First-principles data

Calculations on a neutral Se vacancy (V_Se) (site 1 of 3) in ZnGaAlSe3Te (space group P1) (cell size N_atoms = 35) with PBEsol yield a theoretical widest gap near the Fermi level of 1.622 eV and a theoretical gap between filled and empty levels of 1.622 eV. With HSE06, we obtain for Cl substituting for O in Ba2Mn2As2O (space group C2/m) (1 in 4) a theoretical widest gap near the Fermi level of 1.550 eV and a theoretical gap between filled and empty levels of 0.000 eV. Calculations on P at the S position (P_S) (site 1 of 4) in Zn7S4Se3 (space group R3m) (P doping level: 25%) with PBEsol+U yield a theoretical widest gap near the Fermi level of 0.921 eV and a theoretical gap between filled and empty levels of 0.000 eV. Calculations on the neutral N self-interstitial (N_i) in CsCdN3O6 (space group R3) (cell size N_atoms = 33) with GW (G0W0 from r²SCAN) (remark: doubtful) yield a theoretical widest gap near the Fermi level of 2.750 eV. With HSE06, we obtain for a neutral Se-on-S antisite (site 2 of 2) in Pb7S3Se4 (space group C2/m) (28-atom cell) a theoretical widest gap near the Fermi level of 0.795 eV and a theoretical gap between filled and empty levels of 0.795 eV. With HSE06+D3(BJ), we obtain for HgAsP (space group P3m1) a theoretical widest gap near the Fermi level of 0.779 eV and a theoretical gap between filled and empty levels of 0.779 eV. Calculations on Se at the In position (Se_In) in delafossite CuInO2 (1 out of 7) with r2SCAN yield a theoretical widest gap near the Fermi level of 1.105 eV and a theoretical gap between filled and empty levels of 0.000 eV. With r2SCAN, we obtain for S substituting for O (2-fold site) in In2Ti2O7 (space group C2/m) (1 in 21) a theoretical widest gap near the Fermi level of 2.867 eV and a theoretical gap between filled and empty levels of 2.867 eV. With r²SCAN+rVV10, we obtain for Sn at the Bi position (Sn_Bi) (3-fold site) in Bi2OS2 (space group Cmc2_1) (1 out of 12) a theoretical widest gap near the Fermi level of 0.671 eV and a theoretical gap between filled and empty levels of 0.233 eV. Experimentally, undoped Bi2OS2 (tetragonal layered, CeOBiS2 type, P4/nmm) has a band gap of 0.99 eV (powder, diffuse reflectance). With DD-RSH-CAM, we obtain for the neutral F self-interstitial (F_i) in CsRbTeF6 (space group P3) (cell size N_atoms = 27) (remark: doubtful) a theoretical widest gap near the Fermi level of 4.603 eV. Calculations on Ba3Sc4O9 (space group R-3m) with HSEsol yield a theoretical widest gap near the Fermi level of 4.870 eV and a theoretical gap between filled and empty levels of 4.870 eV. With HSE06+D3(BJ), we obtain for Ti at the Sc position (Ti_Sc) (4-fold site) in Sc2I3 (space group C2/m) (Ti doping level: 25%) a theoretical widest gap near the Fermi level of 0.854 eV, a theoretical gap between filled and empty levels of 0.854 eV, a net spin moment of the cell of 1 μB and a largest spin moment on one atom of 1.048 μB. Calculations on the neutral S self-interstitial (S_i) in demicheleite-(I) (BiSI) (cell size N_atoms = 24) with HSE06@PBE yield a theoretical widest gap near the Fermi level of 1.890 eV and a theoretical gap between filled and empty levels of 1.890 eV. When undoped BiSI (Pnma) is measured, the band gap is 1.59 eV. Calculations on Pb at the Li position (Pb_Li) in B3 LiCl (1 out of 27) with N12-SX yield a theoretical widest gap near the Fermi level of 4.211 eV, a theoretical gap between filled and empty levels of 0.832 eV, a net spin moment of the cell of 1 μB and a largest spin moment on one atom of 0.323 μB. Experiment gives undoped LiCl (Fm-3m) a band gap of 9.4 eV. Calculations on H substituting for O in 2H-YCuO2 (space group P63/mmc) (1 in 16) with r²SCAN+rVV10 yield a theoretical widest gap near the Fermi level of 2.541 eV and a theoretical gap between filled and empty levels of 0.000 eV. In experiments on undoped YCuO2 (phase not stated), the optical gap is 3.5 eV. With r²SCAN50, we obtain for Al at the Ga position (Al_Ga) (next to 3 As and 1 P) in In5Ga3PAs7 (space group Pmm2) (1 out of 6) a theoretical widest gap near the Fermi level of 2.852 eV and a theoretical gap between filled and empty levels of 2.852 eV. With HSE06, we obtain for Ba at the Mg position (Ba_Mg) in pyrite-type MgO2 (1 out of 16) a theoretical widest gap near the Fermi level of 5.778 eV and a theoretical gap between filled and empty levels of 5.778 eV. Experiment gives MgO2 (Pa-3) an optical gap of 4.41 eV (nanostructure, UV-Vis absorption). Calculations on a neutral In vacancy (V_In) (site 1 of 2) in In4Al3Sb7 (space group Imm2) (cell size N_atoms = 28) with HSE06 yield a theoretical widest gap near the Fermi level of 0.540 eV and a theoretical gap between filled and empty levels of 0.000 eV. Calculations on Zr at the Ti position (Zr_Ti) (site 2 of 5) in HfTi5N4O6 (space group Cm) (1 out of 15) with GW (G0W0 from r²SCAN) yield a theoretical widest gap near the Fermi level of 3.021 eV and a theoretical gap between filled and empty levels of 3.021 eV. Calculations on Sn at the Al position (Sn_Al) in hexagonal CsAlF4 (space group P-62m) (1 out of 6) with HSEsol yield a theoretical widest gap near the Fermi level of 4.316 eV, a theoretical gap between filled and empty levels of 1.773 eV, a net spin moment of the cell of 1 μB and a largest spin moment on one atom of 0.502 μB. Calculations on Bi at the Se position (Bi_Se) (4-fold site) in CaY2Se4 (space group P2/m) (1 out of 16) with r²SCAN0 yield a theoretical widest gap near the Fermi level of 1.592 eV, a theoretical gap between filled and empty levels of 1.592 eV, a net spin moment of the cell of 1 μB and a largest spin moment on one atom of 0.434 μB. With HSE06, we obtain for a neutral S vacancy in Cs3RbS2 (space group P-4m2) (24-atom cell) a theoretical widest gap near the Fermi level of 1.724 eV and a theoretical gap between filled and empty levels of 0.972 eV. With HSE06, we obtain for vanadium at the Ta position in NiTa2O6 (space group P4_2/mnm) (1 out of 8) a theoretical widest gap near the Fermi level of 3.104 eV, a theoretical gap between filled and empty levels of 3.104 eV, a net spin moment of the cell of 8 μB and a largest spin moment on one atom of 1.733 μB. Calculations on Y at the La position (Y_La) in RbK2LaBr6 (space group R3) (1 out of 4) with PBEsol0 yield a theoretical widest gap near the Fermi level of 6.445 eV and a theoretical gap between filled and empty levels of 6.445 eV. With r2SCAN, we obtain for CdZn2STe2 (space group P3m1) a theoretical widest gap near the Fermi level of 1.142 eV and a theoretical gap between filled and empty levels of 1.142 eV. With r²SCANh, we obtain for a neutral F vacancy (V_F) (site 1 of 4) in Ge2OF4 (space group Cc) (cell size N_atoms = 28) a theoretical widest gap near the Fermi level of 2.498 eV, a theoretical gap between filled and empty levels of 2.369 eV and a net spin moment of the cell of 1 μB. With HSE12s, we obtain for a neutral La vacancy (V_La) in a sheet of LaH2Cl (cell size N_atoms = 72) (remark: doubtful: the cell's symmetry or starting geometry may have kept it from a lower structure) a theoretical widest gap near the Fermi level of 1.217 eV and a theoretical gap between filled and empty levels of 0.749 eV. With HSE06, we obtain for S at the Te position (S_Te) (site 2 of 7) in Sn3Ge5SeTe7 (space group P1) (1 out of 14) a theoretical widest gap near the Fermi level of 0.498 eV and a theoretical gap between filled and empty levels of 0.498 eV. With B1WC, we obtain for InBiO4 (space group Cmmm) a theoretical widest gap near the Fermi level of 1.132 eV and a theoretical gap between filled and empty levels of 0.238 eV. With r²SCAN+rVV10, we obtain for a neutral Na vacancy (V_Na) in Na2Pd3O4 (space group Immm) (cell size N_atoms = 36) (remark: doubtful) a theoretical widest gap near the Fermi level of 0.741 eV. With HSE06, we obtain for Y4N2STe2 (space group C2/m) a theoretical widest gap near the Fermi level of 1.572 eV and a theoretical gap between filled and empty levels of 1.572 eV. With HISS, we obtain for Sr2LuBiO6 (space group C2/m) a theoretical widest gap near the Fermi level of 4.293 eV and a theoretical gap between filled and empty levels of 4.293 eV.